Task: estimate the PET-OMat-S (machine-learned potential) result for CoFeGeSi [P21] (remark: without LO-TO splitting).
Answer: highest optical phonon frequency at Γ 404 cm-1

Q: What does DFT (PBEsol) give for wurtzite BeS [P63mc] (remark: without LO-TO splitting)?
A: The highest optical phonon frequency at Γ is 609 cm-1.

Q: What does PET-MAD-S 1.6 (machine-learned potential) give for MgK2F2Cl2 [I4/mmm] (remark: without LO-TO splitting)?
A: The highest optical phonon frequency at Γ is 556 cm-1.

Q: What does GFN1-xTB (tight binding) give for ordered In0.5Al0.5P0.5As0.5 [R3m] ([1-100]–[0001] shear strain: +2.25%) (remark: without LO-TO splitting)?
A: The highest optical phonon frequency at Γ is 387 cm-1.

Task: estimate the GFN1-xTB (tight binding) result for ordered Sn0.2Si0.8C [P3m1] (ε_biax = -2.4% in the (0001) plane) (remark: without LO-TO splitting).
Answer: highest optical phonon frequency at Γ 890 cm-1

Task: estimate the DFT (PBE) result for tetragonal BaTiO3 [P4mm] (remark: without LO-TO splitting).
Answer: highest optical phonon frequency at Γ 558 cm-1
Experiment gives BaTiO3 (P4mm) a highest zone-centre phonon of 515 cm⁻¹ (single crystal, Raman).

Q: What does PET-OMat-S (machine-learned potential) give for HfSiC2 [R3m] (remark: without LO-TO splitting)?
A: The highest optical phonon frequency at Γ is 763 cm-1.

Task: estimate the DFT (PBEsol) result for MgSnN2 (magnesium tin nitride) [P3m1] (remark: without LO-TO splitting).
Answer: highest optical phonon frequency at Γ 662 cm-1

Task: estimate the PET-OMat-S (machine-learned potential) result for ordered CuS0.625Se0.375 [P3m1] (remark: without LO-TO splitting).
Answer: highest optical phonon frequency at Γ 308 cm-1

Q: What does r2SCAN meta-GGA give for B1 lanthanum arsenide (remark: without LO-TO splitting)?
A: The highest optical phonon frequency at Γ is 122 cm-1.

Task: estimate the DFT (PBEsol) result for a sheet of CuI2 (remark: without LO-TO splitting).
Answer: highest optical phonon frequency at Γ 201 cm-1

Q: What does MACE-MPA-0+D3(BJ) (machine-learned potential) give for MgGeN2 (magnesium germanium nitride) [P3m1] (ε_biax = -2.25% in the (0001) plane) (remark: without LO-TO splitting)?
A: The highest optical phonon frequency at Γ is 825 cm-1.

Task: estimate the PET-OMat-S (machine-learned potential) result for SnCuSb2 [R3m] (remark: without LO-TO splitting).
Answer: highest optical phonon frequency at Γ 189 cm-1

Task: estimate the DFT (PBEsol) result for GeSi2S6 [C222] (remark: without LO-TO splitting).
Answer: highest optical phonon frequency at Γ 562 cm-1

Q: What does DFT (PBEsol) give for ordered Si0.5Ge0.5 [Pmma] ([010]–[100] shear strain: +5.4%) (remark: without LO-TO splitting)?
A: The highest optical phonon frequency at Γ is 475 cm-1.
As measured, Si0.5Ge0.5 (diamond-type random alloy, Fd-3m) has a highest zone-centre phonon of 490 cm⁻¹ (film, 300 K, Raman scattering).

Q: What does DFT-LDA give for a sheet of ZrSSe (+2% biaxial strain in its plane) (remark: without LO-TO splitting)?
A: The highest optical phonon frequency at Γ is 312 cm-1.